Calculated properties

NiPt3GeSi3 (space group Pm, No. 6)
functional: DFT-PBE
shortest distance from Ni to its first shell of neighbours: 2.366 Å
longest distance from Ni to its first shell of neighbours: 2.983 Å

CdZn4Se5 (space group I-4m2, No. 119)
functional: DFT-PBE
mean electron mass: 0.08 electron masses

Bi4AsO4I (space group C2/m, No. 12), uniaxial [100] strain of +1.5%
functional: DFT-PBEsol
energy relative to the unstrained cell: 1.247 meV/atom
uniaxial stress, positive in tension: 1.355 GPa

Nb4Ge3C (space group P-43m, No. 215)
functional: PET-MAD-S 1.6 (machine-learned potential)
volume: 21.4 Å³ per atom

Ti3Te4 (space group C2/m, No. 12), +1% (001) biaxial strain, out-of-plane dimension fixed
functional: DFT-PBE
density of states within about 0.2 eV of the Fermi level: 0.984 states/eV per atom
energy relative to the unstrained cell: 1.868 meV/atom
mean in-plane stress, positive in tension: 1.254 GPa

K2TiF6 (space group P-3m1, No. 164), +1.5% shear, axes [11-20] and [1-100]
functional: DFT-PBEsol
energy relative to the unstrained cell: 0.200 meV/atom
shear stress: 0.270 GPa

WZrSe4 (space group P3m1)
functional: r2SCAN+rVV10
volume: 23.2 Å³ per atom

Fe6CoNi (space group P4/mmm, No. 123)
functional: DFT-PBEsol
volume: 11.0 Å³ per atom

GeBi2Te4, two-dimensional crystal, -0.8% in-plane uniaxial strain perpendicular to the shortest lattice vector
functional: PW91
electron affinity: 3.97 eV

TiSi (space group Cmmm), +3% biaxial strain in the (001) plane
functional: DFT (LDA)
remark: without LO-TO splitting
top optical phonon: 366 cm⁻¹

WPt (space group Pmma, No. 51)
functional: DFT-r2SCAN
lattice constant a: 4.491 Å
lattice constant b: 2.742 Å
lattice constant c: 4.974 Å
density: 20.55 g/cm³
mean distance to the nearest neighbour: 2.742 Å
shortest distance from Pt to its first shell of neighbours: 2.742 Å

NaVMo2O8 (space group C2/c, No. 15)
functional: PBE+U
lattice constant a: 9.643 Å
lattice constant b: 11.71 Å
lattice constant c: 5.054 Å
β of the conventional cell: 90.90 °

Ga2AsSb (space group Pmm2), +2% biaxial strain in the (001) plane
functional: DFT-PBE
longest distance from Sb to its first shell of neighbours: 2.719 Å
strain normal to the (001) plane: -1.806 %

Mg2Zn3O5 (space group C2/m, No. 12), +4.5% shear, axes [010] and [100]
functional: DFT-PBE
mean distance to the nearest neighbour: 2.127 Å
shortest distance from Zn to its first shell of neighbours: 2.140 Å
longest distance from Zn to its first shell of neighbours: 2.203 Å

In4SeS3 (space group Pm)
functional: DFT-PBEsol
static permittivity: 20.3

GaAlN2 (space group Cm)
functional: DFT-PBE
mean distance from the Ga site to its 4 nearest neighbours: 1.964 Å

SnSiO4 (space group F-43m, No. 216)
functional: PBEsol+U
volume: 22.4 Å³ per atom

RuRhCo2 (space group P3m1, No. 156)
functional: SevenNet-l3i5 (machine-learned potential)
energy of formation: 0.10 eV per atom

IrNiSi2 (space group P4mm, No. 99)
functional: RPBE
volume: 13.2 Å³ per atom

InGaAl2N4 (space group I-4)
functional: optB86b-vdW
computed smallest direct gap: 2.045 eV

NbVO5 (space group Cm), -3.6% biaxial strain in the (001) plane, other dimensions held
functional: DFT-r2SCAN
energy relative to the unstrained cell: 44.99 meV/atom
mean in-plane stress, positive in tension: -16.03 GPa

wurtzite BP
functional: DFT-PBEsol
energy relative to the zinc blende structure: 9.52 meV/atom

VSnSe4 (space group P2/m, No. 10)
functional: DFT (LDA)
net moment: 0.09 μB per atom

HfMn (space group P-6m2)
functional: revPBE
remark: not the ground state
net moment: 1.45 μB per atom

KNa7B4O10 (space group P1, No. 1)
functional: DFT-PBE
volume: 12.3 Å³ per atom

RuCoNi3Al5 (space group Amm2, No. 38), uniaxial [010] strain of +1.5%
functional: DFT-PBE
lattice constant a: 2.953 Å
lattice constant b: 4.136 Å
lattice constant c: 20.38 Å
density: 6.285 g/cm³
mean distance to the nearest neighbour: 2.498 Å
shortest distance from Ni to its first shell of neighbours: 2.488 Å

NbWS2Se2 (space group P3m1, No. 156)
functional: GFN1-xTB (tight binding)
lowest optical phonon at the zone centre (negative if imaginary): 15.05 cm⁻¹

MgRuO3 (space group R-3, No. 148)
functional: DFT-PBE
volume: 10.8 Å³ per atom

NiCuIn (space group P3m1, No. 156)
functional: SevenNet-0 (machine-learned potential)
shear modulus (Hill average): 17.08 GPa
Young's modulus (Hill average): 48.95 GPa
elastic constant C11: 125.4 GPa
elastic constant C12: 116.7 GPa
elastic constant C13: 112.7 GPa
elastic constant C33: 175.5 GPa

fluorite-type SnO2 (space group Fm-3m)
functional: DFT-PBEsol
volume: 11.3 Å³ per atom
experimental value: SnO2 (P42/mnm): volume = 11.91 Å³/atom (diffraction)

InGaSeTe (space group Ima2, No. 46)
functional: DFT-r2SCAN
longest distance from Te to its first shell of neighbours: 2.833 Å

NbAs (space group I41md), on the lattice of NbP
functional: PET-OMat-S (machine-learned potential)
shear modulus (Hill average): 103.3 GPa
Young's modulus (Hill average): 272.5 GPa
elastic constant C11: 373.8 GPa
elastic constant C12: 242.6 GPa
elastic constant C13: 192.3 GPa
elastic constant C33: 298.4 GPa